DFT results

formula & symmetry & system & measured & functional & remark & result \\
\hline
Nb4MoC2N3 & P-6m2, #187 & - & - & r2SCAN+SOC & - & calculated VBM–CBM gap 0.0 eV \\
CdAlSbSe & R3m, #160 & - & - & GGA-PBEsol & - & bulk modulus B 52 GPa \\
Fe6ZnGe & P4/mmm, #123 & (001) plane strained biaxially by +0.8% & - & GGA-PBEsol & - & volume 12 Å³/atom \\
Sr2Pd2Mn2Si3Ge & C2, #5 & - & - & HSE & - & calculated VBM–CBM gap 0.0 eV \\
CaCdCu & P4/nmm, #129 & - & - & r²SCAN & - & volume 23 Å³/atom \\
MgZnO2 & P-3m1 & +1% uniaxial strain along [0001] & - & GGA-PBEsol & without LO-TO splitting & highest Γ-point phonon frequency 643 cm^-1 \\
Ca2AuAl7 & P-4m2, #115 & - & - & GGA-PBEsol & - & bulk modulus B 67 GPa \\
Ag6Ga & C2/m, #12 & - & - & rev-vdW-DF2 & - & electronic density of states near the Fermi level (within about 0.2 eV) 0.283 states/eV per atom \\
GaIn4As3P2 & R3m, #160 & - & - & GGA-PBEsol & - & bulk modulus B 61 GPa \\
SrZnO2 & Cmcm, #63 & - & SrZnO2 (Pnma): volume 13.90 Å³/atom (diffraction) & rigid-ion Morse (force field) & - & volume 14 Å³/atom \\
Al5Si & Cmmm, #65 & - & - & r2SCAN+D3(BJ) & - & electronic density of states near the Fermi level (within about 0.2 eV) 0.379 states/eV per atom \\
InGa3P3Sb & P3m1, #156 & +1.6% (11-20) biaxial strain, out-of-plane dimension fixed & - & r²SCAN & without LO-TO splitting & highest Γ-point phonon frequency 348 cm^-1 \\
Cu2HgSnSe3Te & Cm & -1.5% biaxial strain in the (010) plane & - & r²SCAN & - & maximum first-shell bond length around selenium 2.696 Å; perpendicular strain ε_⊥ along the (010) normal 1.389 % \\
NaNO2 & Imm2 & at 10 GPa & NaNO2 (ferroelectric, Imm2) at ambient pressure: highest zone-centre phonon 1320 cm⁻¹ (298 K, nu1 internal mode, A1; only TO frequencies listed) & PET-OMat-S (machine-learned potential) & without LO-TO splitting & highest Γ-point phonon frequency 1357 cm^-1 \\
tetradymite (Bi2Te2S) & R-3m, #166 & uniaxially strained by -2% along [11-20] & - & rVV10 & - & strain energy 2.302 meV per atom; uniaxial tensile stress (negative in compression) -1.131 GPa \\
AgCuIn2Te4 & I-4, #82 & - & - & PET-OMat-S+D3(BJ) (machine-learned potential) & without LO-TO splitting & highest Γ-point phonon frequency 173 cm^-1 \\